Computed values

ordered In<sub>0.5</sub>Al<sub>0.5</sub>N [P3m1], ε_[0001] = +1%, uniaxial
functional: GW (G₀W₀@PBE)
theoretical band gap: 1.68 eV
lab value: In0.5Al0.5N (alloy, wurtzite, P63mc): optical gap 2.56 eV (film, sputtered on sapphire, degenerate n-type 10^20-10^21 cm-3, Burstein-Moss shifted)

hexagonal InGaO3 [P63/mmc], +1% biaxial strain in the (0001) plane
functional: DFT (PBE)
theoretical band gap: 1.49 eV
lab value: unstrained InGaO3 (β-Ga2O3 type, C2/m): band gap 3.3 eV (approximate)

CsHgBr3 [P63mc]
functional: HSE06 hybrid DFT
theoretical band gap: 2.56 eV
lab value: CsHgBr3 (trigonal noncentrosymmetric, P32): band gap 3.0 eV (powder, UV-vis diffuse reflectance)

NbNO [I4<sub>1</sub>md], (001) biaxial strain, ε = +3%
functional: DFT (PBE)
theoretical band gap: 1.02 eV
lab value: NbNO (P21/c): band gap 2.1 eV (film)

safflorite (cobalt diarsenide) [Pnnm]
functional: RPBE
theoretical band gap: 0.00 eV
lab value: CoAs2 (P21/c): band gap 0.35 eV (thermal gap, approximate)

AISe (AgInSe<sub>2</sub>) [I4/mcm]
functional: DFT (PBEsol)
theoretical band gap: 0.00 eV
lab value: AgInSe2 (I-42d): band gap 1.18 eV

BST 50/50 (BaSrTi<sub>2</sub>O<sub>6</sub>) [I4mm]
functional: HSE03
theoretical band gap: 2.99 eV
lab value: Ba0.5Sr0.5TiO3 (alloy, Pm-3m): optical gap 3.05 eV (film, spin-coated at 5500 rpm on Si(100), annealed 850 C, reflectance Tauc plot)

SrNbO2Se [P4/mmm]
functional: AM05
theoretical band gap: 0.00 eV

rock salt yttrium monoantimonide [Fm-3m], in the YBi lattice
functional: HSE06 hybrid DFT
theoretical band gap: 0.00 eV

NaLiB<sub>2</sub>F<sub>8</sub> [Amm2], (010) biaxial strain, ε = +1%
functional: HSE06@PBE
theoretical band gap: 10.38 eV

InGaAsSb [R3m], +3.6% biaxial strain in the (0001) plane, other dimensions held
functional: r2SCAN meta-GGA
theoretical band gap: 0.00 eV

Si<sub>3</sub>GeSn<sub>2</sub> [Imm2]
functional: HSE06 hybrid DFT
theoretical band gap: 0.79 eV